Computed values

manganese sulfate (MnSO₄) (I4₁/amd, tetragonal)
functional: PBE
net spin moment: 0.0 μ_B/atom

barium cerium molybdenum oxide Ba₂CeMoO₆ (Fm3̄m, cubic)
functional: r2SCAN
highest magnetic moment on any atom: 0.87 μ_B
magnetisation μ_0M: 0.15 T
energy by which FM order is favored over the best competing order: 83 meV per magnetic atom

potassium magnesium iron fluoride K₂MgFeF₆ (P4/mmm, tetragonal)
functional: r2SCAN+U
calculated density: 3.40 g cm⁻³
formation energy ΔE_cp relative to the most competing phases: 4 meV atom⁻¹

lithium yttrium bromide LiYBr₂ (P6₃/mmc, hexagonal)
functional: r2SCAN
volume: 23 Å³ per atom

pyrite-type manganese diselenide
functional: HSE06
calculated bandgap energy: 1.6 eV

beryllium tin fluoride BeSnF₄ (P2₁/m, monoclinic)
functional: rev-vdW-DF2
net spin moment: 0.0 μ_B/atom

α-ThSi2-type lanthanum digermanide
functional: r2SCAN
E_form: -0.7 eV per atom

cubic magnesium stannide
functional: r2SCAN+rVV10
calculated bandgap energy: 0.2 eV
measured: band gap = 0.35 eV (antifluorite)

spinel zinc manganite
functional: r2SCAN+U
highest magnetic moment on any atom: 3.33 μ_B
magnetisation μ_0M: 0.00 T
energy by which FM order is favored over the best competing order: -44 meV per magnetic atom

lithium yttrium telluride LiYTe₂ (P4̄2₁m, tetragonal)
functional: r2SCAN+rVV10
calculated smallest direct band-gap energy E_g,dir: 1.36 eV

iron(II) titanate (FeTiO₃) (P1, triclinic)
functional: r2SCAN+U+rVV10
highest magnetic moment on any atom: 3.40 μ_B
magnetisation μ_0M: 0.66 T
energy by which FM order is favored over the best competing order: -14 meV per magnetic atom
measured: FeTiO3 (ilmenite, R-3): ordered moment = 4 μB (for Fe)

Ta₄TiSiC₄ (P3m1, trigonal), nonmagnetic calculation
functional: PBE
volume: 12 Å³ per atom

nickel rhodium fluoride NiRhF₇ (Imma, orthorhombic)
functional: r2SCAN+U
calculated density: 3.94 g cm⁻³
formation energy ΔE_cp relative to the most competing phases: 4 meV atom⁻¹
N(E_F): 0.05 per eV per atom

B2 MgAg (Pm-3m)
functional: r2SCAN
volume: 18 Å³ per atom
measured: volume = 17.64 Å³/atom (diffraction)

zabuyelite (Li2CO3) (C2/c)
functional: HSE06
E_form: -2.0 eV per atom
measured: formation enthalpy = -1215 kJ/mol (monoclinic, 298 K)

lithium strontium aluminum sulfide LiSr₂AlS₄ (P2₁, monoclinic)
functional: PBE
E_form: -1.7 eV per atom

Co₆RhPt intermetallic (P6̄m2, hexagonal)
functional: r2SCAN
calculated density: 11.45 g cm⁻³
cohesive energy: 4.98 eV per atom
N(E_F): 0.809 per eV per atom

Ni2SiO4 (Fd-3m)
functional: r2SCAN+U+rVV10
volume: 9 Å³ per atom
measured: volume = 9.30 Å³/atom (293 K, diffraction)

aluminum metaborate (AlB₃O₆) (C2, monoclinic)
functional: r2SCAN
net spin moment: 0.0 μ_B/atom

MnCrCl4 (Fdd2)
functional: r2SCAN+U+rVV10
calculated smallest direct band-gap energy E_g,dir: 1.52 eV

zinc molybdenum nitride ZnMoN₂ (P6₃mc, hexagonal)
functional: HSE06
calculated bandgap energy: 0.6 eV

Ba₂SbCl (Pnma, orthorhombic), gap: HSE06, wavelength: 589, thickness: 500
functional: r2SCAN+rVV10 with independent particles and HSE06's gap
independent-particle electronic dielectric constant: 6.63

Cs2SiH2Br4 (I4/mmm)
functional: r2SCAN+rVV10
calculated density: 3.55 g cm⁻³
formation energy ΔE_cp relative to the most competing phases: 35 meV atom⁻¹
cohesive energy: 3.02 eV per atom

lithium europium arsenide LiEuAs (P6̄m2, hexagonal)
functional: r2SCAN+rVV10
volume: 22 Å³ per atom